HISS gives Ga2AlBAs4 (space group No. 160) a theoretical minimum direct energy gap of 1.125 eV.
optB86b-vdW gives Mo4ZnC2P (space group P-6m2) (on the lattice of Nb4ZnC2P) an electronic DOS in a window of about ±0.2 eV centered on the Fermi energy of 0.539 states/eV per atom.
RS-DDH gives 2H-SnS2 (applied [1-100]–[0001] shear of +0.75%) a theoretical minimum direct energy gap of 2.773 eV. Experiment gives unstrained SnS2 (P-3m1) a smallest direct gap of 2.88 eV (optical measurement).
DFT-PBEsol gives HgSc4Sb4S (space group No. 160) a calculated density of 4.564 g/cm³, an average nearest-neighbor distance of 2.712 Å, a lattice parameter a of 4.498 Å, a c of 56.03 Å and an average distance from the Sc site to its 4 nearest neighbors of 2.786 Å.
hybrid DFT (HSE06) predicts that Ti3RuCN3 (space group No. 99) (in the Ti3NbCN3 lattice) has an electronic DOS in a window of about ±0.2 eV centered on the Fermi energy of 0.170 states/eV per atom.
PET-MAD-S 1.6 (machine-learned potential) predicts that wurtzite MgTe (under uniaxial strain of -3% in the [11-20] direction) has a cell volume per atom of 33.4 Å³/atom. In the lab, unstrained MgTe (P63mc) shows a volume of 32.42 Å³/atom (diffraction).
hybrid DFT (HSE06) predicts that ordered In0.6Al0.4As (space group No. 160) has an E_f of -0.44 eV/atom.
AM05 predicts that HfPtSi (space group No. 216) has a theoretical minimum direct energy gap of 2.152 eV.
vdW-DF3-opt2 gives SrCuGe3 (space group No. 107) an electronic DOS in a window of about ±0.2 eV centered on the Fermi energy of 0.245 states/eV per atom.
PBE0 predicts that SiC (space group No. 136) has a theoretical VBM–CBM gap of 3.71 eV. In experiments on SiC (phase not stated), the band gap is 3.2 eV.
hybrid DFT (HSE06) gives CrSn4 (space group No. 229) a cell volume per atom of 26.0 Å³/atom.
hybrid DFT (HSE06) gives LaTaNbCu2 (space group No. 119) (in the LaTaNbIr2 lattice) a theoretical VBM–CBM gap of 0.00 eV.
DFT (r2SCAN) gives ordered Mg0.25Cd0.75Se (space group No. 160) a cell volume per atom of 28.2 Å³/atom.
DFT-PBEsol predicts that VNi (space group No. 10) has an E_f of -0.20 eV/atom.
DFT (r2SCAN) gives Al4As3Sb (space group R3m) a lowest optical-branch frequency at the BZ center (negative for an imaginary mode) of 52.06 cm^-1.
rVV10 gives Hf3S5Se (space group No. 146) a cell volume per atom of 23.3 Å³/atom.
vdW-DF3-opt2 gives NaCa2AlS4 (space group No. 121) (remark: without LO-TO splitting) an ω_max(Γ) of 421 cm^-1.
TM predicts that ZnInAsSe (space group R3m) (remark: doubtful: the cell isn't fully relaxed) has a harmonic mean of the directional hole effective masses of 0.111 m_0.
RPA@r²SCAN gives TaRhIr2 (space group No. 123) an E_f of -0.70 eV/atom.
rVV10 predicts that NbMoSe3Te (space group P3m1) (-1% biaxial strain in the (0001) plane) has an electronic DOS in a window of about ±0.2 eV centered on the Fermi energy of 0.568 states/eV per atom, an E(ε) − E(0) of 2.437 meV per atom and a ⟨σ∥⟩ (tension positive) of -1.685 GPa.
DFT-PBEsol gives SiGe (space group P-6m2) a cell volume per atom of 21.2 Å³/atom.
HSE06+D3 gives PbBrI (space group No. 166) a theoretical VBM–CBM gap of 2.83 eV.
DFT (LDA) predicts that AlSBr (space group No. 31) (in the GaSBr lattice) has a theoretical minimum direct energy gap of 2.486 eV.
DFT (r2SCAN) predicts that MgFePt2 (space group No. 123) ((001) biaxial strain, ε = +1%) has a cell volume per atom of 14.9 Å³/atom.